Calculated properties

TiPt₂In [P4/mmm], lattice fixed to that of ScPt₂In
functional: PBEsol
electronic density of states near the Fermi level (within about 0.2 eV): 0.702 states/eV per atom
⟨v_F⟩: 3.373 10⁵ m/s
direction-averaged ω_p: 3.928 eV
ω_p (basal plane): 4.082 eV
ω_p ∥ c: 3.600 eV
ρ × λ (directional average): 13.66 10⁻¹⁶ Ω m²

L12 MnNi₃ [Pm3̄m], +0.8% isotropic strain within the (001) plane
functional: r²SCAN
electronic density of states near the Fermi level (within about 0.2 eV): 0.487 states/eV per atom
⟨v_F⟩: 4.669 10⁵ m/s
electron spin polarization in an energy window around E_F: -26.26 %
maximum local spin moment: 3.631 μ_B
energy relative to the unstrained structure: 1.136 meV/atom
average in-plane normal stress (+ tensile, − compressive): 1.948 GPa
lab value: unstrained MnNi3 (Pm-3m): ordered moment 3.2 μB (for Mn, ordered alloy)

ordered TiSi₀.₇₅Ge₀.₂₅ [Cmmm]
functional: r²SCAN
electronic density of states near the Fermi level (within about 0.2 eV): 0.506 states/eV per atom

MnP-type tungsten phosphide [Pnma], +1% isotropic strain within the (010) plane
functional: PBEsol
electronic density of states near the Fermi level (within about 0.2 eV): 0.439 states/eV per atom
energy relative to the unstrained structure: 4.538 meV/atom
average in-plane normal stress (+ tensile, − compressive): 4.815 GPa

Hf₂CuAl [Amm2]
functional: vdW-DF3-opt2
electronic density of states near the Fermi level (within about 0.2 eV): 1.040 states/eV per atom
⟨v_F⟩: 2.652 10⁵ m/s

HfIn2Tl [I-4m2]
functional: HSE06
electronic density of states near the Fermi level (within about 0.2 eV): 0.285 states/eV per atom
⟨v_F⟩: 8.524 10⁵ m/s
arithmetic mean of the Voigt and Reuss shear moduli: 41.96 GPa
E_Hill: 106.9 GPa
elastic stiffness c11: 122.0 GPa
elastic stiffness c12: 74.84 GPa

L12 Ni₃Sn, uniaxially strained by -0.8% along [001]
functional: WC
electronic density of states near the Fermi level (within about 0.2 eV): 0.690 states/eV per atom
⟨v_F⟩: 1.475 10⁵ m/s

ordered Mg₀.₅Zn₀.₅Ag [Fm3̄m]
functional: r²SCAN
electronic density of states near the Fermi level (within about 0.2 eV): 0.245 states/eV per atom
⟨v_F⟩: 14.15 10⁵ m/s

barium disilicide [C2/m]
functional: r²SCAN
electronic density of states near the Fermi level (within about 0.2 eV): 0.333 states/eV per atom
structural energy difference relative to the P3̄m1 form: 62.99 meV/atom

Rb₂NaBaF₆ [Fm3̄m]
functional: AM05
remark: doubtful: the average over energy may be far from the value at the Fermi level itself, and can even change the other way
electronic density of states near the Fermi level (within about 0.2 eV): 1.318 states/eV per atom

NbTa₂C₂ [R3̄m]
functional: LDA
electronic density of states near the Fermi level (within about 0.2 eV): 0.333 states/eV per atom

Ru₂Ag [R32]
functional: r²SCAN
electronic density of states near the Fermi level (within about 0.2 eV): 1.432 states/eV per atom
direction-averaged ω_p: 2.843 eV
ω_p (basal plane): 2.876 eV
ω_p ∥ c: 2.776 eV
ρ × λ (directional average): 12.86 10⁻¹⁶ Ω m²
ρλ perpendicular to the c-axis: 13.02 10⁻¹⁶ Ω m²

alpha-tungsten diphosphide
functional: LDA
electronic density of states near the Fermi level (within about 0.2 eV): 0.264 states/eV per atom

ordered VS₁.₅Se₀.₅ [Pm]
functional: r2SCAN+D3(BJ)
electronic density of states near the Fermi level (within about 0.2 eV): 0.195 states/eV per atom
electron spin polarization in an energy window around E_F: -68.36 %
maximum local spin moment: 0.999 μ_B

tetragonal Mn₃Ga
functional: r²SCAN
electronic density of states near the Fermi level (within about 0.2 eV): 0.524 states/eV per atom
⟨v_F⟩: 3.324 10⁵ m/s
electron spin polarization in an energy window around E_F: -68.04 %
maximum local spin moment: 3.777 μ_B
lab value: ordered moment 3 μB (powder, for Mn, neutron diffraction)

Ag₃Te₂ [P3̄m1]
functional: r²SCAN
electronic density of states near the Fermi level (within about 0.2 eV): 0.415 states/eV per atom
direction-averaged ω_p: 3.869 eV
ω_p (basal plane): 4.121 eV
ω_p ∥ c: 3.309 eV
ρ × λ (directional average): 21.97 10⁻¹⁶ Ω m²
ρλ perpendicular to the c-axis: 19.82 10⁻¹⁶ Ω m²

Cu₂Zn₃ [P3̄m1], lattice fixed to that of Cu₂Al₃
functional: HSE03
electronic density of states near the Fermi level (within about 0.2 eV): 0.324 states/eV per atom

karelianite (vanadium sesquioxide), ε_biax = -3.6% in the (101̄0) plane, all other strains zero
functional: r²SCAN
electronic density of states near the Fermi level (within about 0.2 eV): 0.412 states/eV per atom
electron spin polarization in an energy window around E_F: 99.76 %
maximum local spin moment: 1.606 μ_B
energy relative to the unstrained structure: 40.90 meV/atom
average in-plane normal stress (+ tensile, − compressive): -20.39 GPa
lab value: unstrained V2O3 (R-3c): ordered moment 1.2 μB (for V)

Rh₃PtGa₂ [P2/m]
functional: PBEsol
electronic density of states near the Fermi level (within about 0.2 eV): 0.686 states/eV per atom

Ta5Pt [Cmmm]
functional: HSE06
electronic density of states near the Fermi level (within about 0.2 eV): 0.611 states/eV per atom

MnCo₂Ga₃ [P4/mmm], -3.6% isotropic strain within the (110) plane
functional: HSE06
remark: doubtful: the cell isn't fully relaxed
electronic density of states near the Fermi level (within about 0.2 eV): 0.379 states/eV per atom
electron spin polarization in an energy window around E_F: -32.55 %
maximum local spin moment: 3.754 μ_B
energy relative to the unstrained structure: 70.80 meV/atom
average in-plane normal stress (+ tensile, − compressive): -12.57 GPa

ordered Ta₀.₅Nb₀.₅Zn [P4/mmm]
functional: HSE12s
electronic density of states near the Fermi level (within about 0.2 eV): 0.357 states/eV per atom

Pd₂CuSn₄ [R3̄m], -1.6% isotropic strain within the (101̄0) plane
functional: r²SCAN
electronic density of states near the Fermi level (within about 0.2 eV): 0.346 states/eV per atom
energy relative to the unstrained structure: 4.027 meV/atom
average in-plane normal stress (+ tensile, − compressive): -1.941 GPa

WPtAg [P4/nmm], ε_biax = +2.4% in the (001) plane, all other strains zero
functional: HSEsol
electronic density of states near the Fermi level (within about 0.2 eV): 0.335 states/eV per atom
energy relative to the unstrained structure: 27.72 meV/atom
average in-plane normal stress (+ tensile, − compressive): 11.26 GPa

Ti₂NbZn [I4/mmm]
functional: PBEsol
electronic density of states near the Fermi level (within about 0.2 eV): 1.067 states/eV per atom
⟨v_F⟩: 2.775 10⁵ m/s
arithmetic mean of the Voigt and Reuss shear moduli: 49.70 GPa
E_Hill: 132.9 GPa
elastic stiffness c11: 176.1 GPa
elastic stiffness c12: 135.4 GPa

Cu₃Ti [Fm3̄m]
functional: r²SCAN
electronic density of states near the Fermi level (within about 0.2 eV): 0.698 states/eV per atom
⟨v_F⟩: 3.507 10⁵ m/s
direction-averaged ω_p: 4.401 eV
ρ × λ (directional average): 10.15 10⁻¹⁶ Ω m²

Zn₄Si [I4̄2m], lattice fixed to that of Au₄Si
functional: HSE06
electronic density of states near the Fermi level (within about 0.2 eV): 0.333 states/eV per atom

W3Mo5 [C2], on the lattice of Ta3Mo5
functional: r2SCAN+SOC
electronic density of states near the Fermi level (within about 0.2 eV): 0.492 states/eV per atom

Ta4Zr2C3 [P3m1]
functional: HSE06
electronic density of states near the Fermi level (within about 0.2 eV): 0.629 states/eV per atom

MgScPt₂Ga₂ [P3̄m1]
functional: PBEsol
electronic density of states near the Fermi level (within about 0.2 eV): 0.431 states/eV per atom
arithmetic mean of the Voigt and Reuss shear moduli: 44.33 GPa
E_Hill: 118.9 GPa
elastic stiffness c11: 246.1 GPa
elastic stiffness c12: 143.5 GPa
elastic stiffness c13: 74.40 GPa

barium metaplumbate [R3m]
functional: PBEsol
electronic density of states near the Fermi level (within about 0.2 eV): 0.376 states/eV per atom

β-magnesium silver antimonide, ε_biax = +2.25% in the (100) plane, all other strains zero
functional: PBEsol
electronic density of states near the Fermi level (within about 0.2 eV): 0.154 states/eV per atom
energy relative to the unstrained structure: 9.404 meV/atom
average in-plane normal stress (+ tensile, − compressive): 2.925 GPa